First-principles data

GGA-PBE gives zinc-blende mercury(II) selenide in F-43m a volume of 31.0 Å³ per atom. Experimentally, HgSe (F-43m) has a volume of 28.15 Å³/atom (diffraction).
GGA-PBEsol gives Ruddlesden–Popper Nb2SrLi2O7 in I4/mmm ((001) biaxial strain, ε = +3%) a volume of 11.9 Å³ per atom. Measurements on unstrained Nb2SrLi2O7 (I4/mmm) find a volume of 11.76 Å³/atom (diffraction).
r²SCAN predicts that Si5Ge7 in C2 has a volume of 19.7 Å³ per atom.
GGA-PBEsol predicts that B2 FeCo in Pm-3m (-1% strain applied along the [110] axis) has a volume of 11.0 Å³ per atom. As measured, unstrained FeCo (Pm-3m) has a volume of 11.66 Å³/atom (diffraction).
GGA-PBE gives cubic calcium titanium trioxide in Pm-3m a volume of 11.7 Å³ per atom. Experiment gives CaTiO3 (Pnma) a volume of 11.17 Å³/atom (diffraction).
r²SCAN+rVV10 predicts that MoSnS4 in P-6m2 has a volume of 20.2 Å³ per atom.
GGA-PBE gives elemental sodium in Im-3m a volume of 37.1 Å³ per atom. Experimentally, it has a volume of 37.71 Å³/atom (5 K, diffraction).
GGA-PBE gives bismuth antimonate in I41/a (under 2.5 GPa) a volume of 13.8 Å³ per atom. In the lab, BiSbO4 (C2/c) at ambient pressure shows a volume of 12.86 Å³/atom (293 K, diffraction).
GFN1-xTB (tight binding) predicts that AlIn2P3 in P3m1 has a volume of 24.6 Å³ per atom.
CHGNet 0.3.0+D3(BJ) (machine-learned potential) predicts that orthorhombic silicon(IV) selenide ((001) biaxial strain, ε = +1.5%) has a volume of 26.7 Å³ per atom. Measurements on unstrained SiSe2 (Ibam) find a volume of 28.25 Å³/atom (diffraction).
rVV10 predicts that NiPS4 in C2/m has a volume of 19.5 Å³ per atom.
PET-OMAD-S (machine-learned potential) gives titanium(IV) oxide in P42/nmc a volume of 9.6 Å³ per atom. Experiment gives TiO2 (P42/mnm) a volume of 10.38 Å³/atom (diffraction).